formula & space group & system & theory & result & lab value \\
\hline
delta-uranium(VI) oxide & - & - & HSE06 & calculated energy band gap 3.24 eV & band gap 2.17 eV (experimental value quoted from Idriss) \\
tetragonal LuLiO$_{2}$ & No. 141 & - & r²SCAN & r2SCAN high-frequency relative permittivity 3.65 & - \\
orthorhombic CdBa$_{2}$As$_{2}$ & No. 36 & neutral Cd monovacancy (VCd), Cd-rich & r²SCAN & defect formation enthalpy ΔH$_{f}$ 2.12 eV & - \\
triclinic Sn$_{2}$Cu$_{8}$Se$_{2}$S$_{7}$ & No. 1 & - & r²SCAN & mean atomic volume 19.1 Å³ per atom & - \\
Tb$_{2}$PtAl$_{6}$Si$_{4}$ & R-3m & - & r²SCAN & calculated density 5.18 g/cm3; E$_{hull}$ (compound itself excluded from the hull) -18 meV/atom; electronic DOS g(E$_{F}$) 0.21 per eV per atom & - \\
Tb2ThNi2 & C2/m & - & r²SCAN & ΔH$_{f}$ -0.33 eV atom⁻¹ & - \\
hexagonal W$_{2}$NaP$_{3}$ & No. 194 & no spin & PBE & mean atomic volume 16.8 Å³ per atom & - \\
monoclinic Cu$_{5}$BaS$_{4}$ & No. 8 & element: Cu, temperature: 600, vacancies: 0 & PET-MAD corrected by r2SCAN, by classical dynamics & E$_{a}$ for Cu diffusion (perfect lattice, DFT-corrected MLIP-MD) 0.28 eV & - \\
WS$_{2}$ (dopant: Nb, doping density: 10^20.7/cm³, growth: 1100 °C at anion share 0.55) & - & - & our DFT code (r2SCAN) & log10 of the hole concentration in cm⁻³ 20.70; dopant supersaturation -0.0198 eV & - \\
orthorhombic GdK$_{5}$O$_{4}$ & No. 59 & - & r²SCAN & ΔH$_{f}$ -1.85 eV atom⁻¹ & - \\
Ta7Mo2Hg & P4/nmm & (001) surface & r2SCAN+rVV10 & vacuum work function 4.51 eV & - \\
Pd(111) at 180 °C with a lattice strain of −1.7% & - & - & VASP (RPBE) & d-band center -1.60 eV; energy change of the most favourable swap with the second atomic layer 0.00 eV; M–CO stretching frequency of atop CO 443 cm^-1; desorption temperature T$_{des}$ 489 K & - \\